compound & symmetry & case & theory & remark & result & observed \\
\hline
Ti2W2CN & I-4m2 & - & PET-OMat-S (machine-learned potential) & - & volume 12.7 Å³/atom & - \\
TiHf2O6 & C222 & - & HSE06 & - & theoretical smallest direct gap 6.178 eV & - \\
Si2GeO6 & C2 & - & PBEsol & - & theoretical band gap 4.68 eV & - \\
trigonal Cd2PI & No. 156 & -2.4% biaxial strain parallel to (0001) & rev-vdW-DF2 & without LO-TO splitting & highest zone-center phonon frequency 298 cm-1 & - \\
β-Si3N4 & - & starting from the P63/m structure & vdW-DF-C09 & - & volume 10.6 Å³/atom & volume = 10.42 Å³/atom (diffraction) \\
rhombohedral Ga6AlP2As5 & No. 160 & +2% [0001] uniaxial strain & SevenNet-0 (machine-learned potential) & - & volume 23.1 Å³/atom & - \\
LiAgGeO3 & Pmm2 & - & HSE06@PBE & - & theoretical band gap 1.92 eV & - \\
tetragonal ordered Cd0.5Zn0.5Se & No. 115 & - & LDA & - & bulk modulus 65 GPa & - \\
In4PAs3 & P-43m & - & LDA & without LO-TO splitting & highest zone-center phonon frequency 304 cm-1 & - \\
RuRhAl2 & Fm-3m & - & PET-MAD-S 1.6 (machine-learned potential) & - & shear modulus (Hill average) 109.9 GPa; Young's modulus (Hill average) 277.5 GPa; elastic constant C11 327.3 GPa; elastic constant C12 128.2 GPa; elastic constant C44 117.4 GPa; Poisson's ratio (Hill average) 0.262 & - \\
rhombohedral FeCoC2O6 & No. 148 & -0.8% biaxial strain parallel to (0001) & SevenNet-l3i5 (machine-learned potential) & - & volume 9.9 Å³/atom & - \\
GaSb & - & - & PBEsol+D3(BJ) & - & theoretical smallest direct gap 0.214 eV & band gap = 0.81 eV (zinc blende, 0 K, temperature-dependent photoluminescence) \\